Within BLYP, RbSn2Br5 in I4/mcm, #140 is found to have an average volume per atom of 40.5 Å^3/atom. CdSc2S4 thiospinel was studied in r²SCAN, where its average volume per atom equals 22.3 Å^3/atom. seligmannite (PbCuAsS3) was studied in vdW-DF2, where its average volume per atom equals 26.3 Å^3/atom. When it is measured, the volume is 22.49 Å³/atom (diffraction). Within vdW-DF3-opt2, silicon hexaboride in Pm-3m, #221 is found to have an average volume per atom of 10.0 Å^3/atom. In experiments on it, the volume is 10.06 Å³/atom (diffraction). orthorhombic bismuth tantalate was studied in BEEF-vdW, where its average volume per atom equals 14.5 Å^3/atom. Measurements on it find a volume of 13.72 Å³/atom (diffraction). Within revPBE+D3, copper iron selenide in P-42m, #111 (remark: D3 may have made this false) is found to have an average volume per atom of 19.1 Å^3/atom. Experiment gives CuFeSe2 (P-42c) a volume of 21.12 Å³/atom (diffraction). Within RPBE, orthorhombic silver niobate in Pbcm, #57 is found to have an average volume per atom of 13.2 Å^3/atom. In experiments on it, the volume is 12.15 Å³/atom (292 K, diffraction). Within PET-OMat (a learned potential that was trained on PBE), at its own relaxed structure and not DFT's, rock-salt EuS in Fm-3m is found to have an average volume per atom of 25.3 Å^3/atom. As measured, it has a volume of 26.58 Å³/atom (diffraction). TaMn2 in P63/mmc was studied in MACE-MPA-0 (a learned potential that was trained on PBE), at its own relaxed structure and not DFT's, where its average volume per atom equals 13.0 Å^3/atom. As measured, it has a volume of 13.26 Å³/atom (diffraction). Within r²SCAN, cubic barium zirconate in Pm-3m, #221 is found to have an average volume per atom of 14.9 Å^3/atom. Measurements on it find a volume of 14.73 Å³/atom (diffraction). helvite (Be3Mn4Si3O12S) was studied in PBEsol, at 300 K with vibrations, on the crystal relaxed again in that, where its average volume per atom equals 12.2 Å^3/atom. When Be3Mn4Si3O12S (P-43n) is measured, the volume is 12.14 Å³/atom (diffraction). Within PBE0, CsSc(SeO3)2 in Pnma, #62 is found to have an average volume per atom of 17.9 Å^3/atom. As measured, CsSc(SeO3)2 (Pnma) has a volume of 17.12 Å³/atom (298 K, diffraction).